DFT results

[HSE06] Cu2CoGeSe4 [I-42m], on the lattice of Cu2CoSnSe4: net moment = 0.00 μB/atom
[GGA-PBEsol] Nb3Fe [Fm-3m, cubic], in the unit cell of Nb3Ru: lowest optical phonon at the zone centre (negative if imaginary) = 191.1 cm⁻¹
[HSE06] silver tetraiodozincate [I-4, tetragonal]: lowest optical phonon at the zone centre (negative if imaginary) = 30.37 cm⁻¹
[GGA-PBEsol] CmNi2 [Fd-3m, cubic] (remark: without LO-TO splitting): top optical phonon = 280 cm-1
[GGA-PBEsol] RbNaCd2P2 [P4mm]: elastic constant C33 = 27.45 GPa, elastic constant C44 = 10.26 GPa, Poisson's ratio (Hill average) = 0.264, longitudinal speed of sound in a polycrystal = 3.283 km/s, transverse speed of sound in a polycrystal = 1.860 km/s, elastic Debye temperature = 210.0 K
[r2SCAN-L] Zr6Al3CN2 [C2/m, monoclinic] (remark: doubtful: it includes the strain energy of another functional's geometry): energy of formation = -1.00 eV/atom
[GGA-PBEsol] AlW3 [P4/mmm] (remark: without LO-TO splitting): top optical phonon = 345 cm-1
[r²SCAN] Zr2InAl [P4/mmm]: volume = 20.6 Å³/atom
[GGA-PBEsol] MgAg2PbS4 [P-42m, tetragonal]: bulk modulus = 58 GPa
[r2SCAN+D3(BJ)-ATM] SrSnF6 [P312, trigonal], applied [11-20]–[1-100] shear of +5.4%: lowest optical phonon at the zone centre (negative if imaginary) = 44.41 cm⁻¹, mean electronic relative permittivity = 1.992, long-wavelength refractive index (mean over directions) = 1.411
[r²SCAN] eta-AuSn4 [Ccce, orthorhombic], -0.8% [001] uniaxial strain: volume = 25.4 Å³/atom; vs observed: unstrained AuSn4 (Aea2): volume 24.84 Å³/atom (diffraction)
[GGA-PBEsol] SrAuP [Cmc21]: lattice constant a = 5.976 Å, lattice constant b = 7.664 Å, lattice constant c = 6.246 Å, density = 7.328 g/cm³, mean distance to the nearest neighbour = 2.613 Å, mean distance from P to its 2 nearest neighbours = 2.386 Å
[GGA-PBEsol] In4BAs5 [I-4]: volume = 24.4 Å³/atom
[GGA-PBEsol] CuAu2Zn [I-4m2]: energy of formation = -0.14 eV/atom
[PBEsol+DMFT] Zr2TiS3Se3 [R3]: calculated band gap = 0.41 eV
[GGA-PBEsol] CdAlAsSe [R3m]: lowest optical phonon at the zone centre (negative if imaginary) = 48.28 cm⁻¹
[r²SCAN] Ru4Zn3NiP4 [P-43m, cubic]: lowest optical phonon at the zone centre (negative if imaginary) = 88.26 cm⁻¹
[HSE06] Ba2Zn2SiAl [P-6m2]: calculated band gap = 0.00 eV
[HSE06] L12 HfPt3: volume = 16.0 Å³/atom; vs observed: HfPt3 (P63/mmc): volume 15.83 Å³/atom (diffraction)
[rigid-ion Morse (force field)] post-perovskite calcium tin oxide, -2% [100] uniaxial strain: volume = 12.0 Å³/atom; vs observed: unstrained CaSnO3 (Pm-3m): volume 10.97 Å³/atom (diffraction)
[GGA-PBEsol] SrCe3Hg4 [Im-3m, cubic]: density = 10.02 g/cm³, mean distance to the nearest neighbour = 3.280 Å, lattice constant a = 7.574 Å, mean distance from Ce to its 8 nearest neighbours = 3.280 Å, mean distance from Sr to its 8 nearest neighbours = 3.280 Å
[SevenNet-l3i5 (machine-learned potential)] Mg2AlBiO6 [R3, rhombohedral]: energy of formation = -2.10 eV/atom
[MACE-MPA-0 (machine-learned potential)] Sb3GaP4 [P3m1, trigonal], in the unit cell of In3GaP4 (remark: without LO-TO splitting): top optical phonon = 296 cm-1
[r²SCAN] Pt3Pb [Pm-3m, cubic], in the unit cell of Pt3Al: density of states within about 0.2 eV of the Fermi level = 0.238 states/eV per atom, mean Fermi velocity = 3.728 10⁵ m/s
[GGA-PBEsol] scandium vanadate [P2/c, monoclinic]: transverse speed of sound in a polycrystal = 3.570 km/s, elastic Debye temperature = 553.3 K
[LDA] In5Al2P7 [R3m]: calculated band gap = 0.98 eV
[GGA-PBEsol] SrCa2Cu [P4mm, tetragonal]: resistivity times mean free path, ρλ (mean over directions) = 19.00 10⁻¹⁶ Ω m², resistivity times mean free path, ρλ (in the basal plane) = 19.46 10⁻¹⁶ Ω m², resistivity times mean free path, ρλ (along c) = 18.14 10⁻¹⁶ Ω m², Poisson's ratio (Hill average) = 0.268, longitudinal speed of sound in a polycrystal = 3.671 km/s, transverse speed of sound in a polycrystal = 2.066 km/s
[r2SCAN+D3(BJ)] TaMoS3Te [P3m1, trigonal], -1% (0001) biaxial strain: lowest optical phonon at the zone centre (negative if imaginary) = 26.46 cm⁻¹
[optB88-vdW] HgSnAsSb [R3m, rhombohedral]: volume = 32.9 Å³/atom
[GGA-PBEsol] Sr2MnTeO6 [I4/m, tetragonal] (remark: not the ground state): lowest optical phonon at the zone centre (negative if imaginary) = -44.40 cm⁻¹
[HSE06] CsK2RbAu2P2 [Pm], +1% biaxial strain in the (001) plane: calculated smallest direct gap = 1.515 eV, energy relative to the unstrained cell = 0.341 meV/atom, mean in-plane stress, positive in tension = 0.171 GPa
[r2SCAN+rVV10] K2MgGeS4 [I-42m, tetragonal]: volume = 23.3 Å³/atom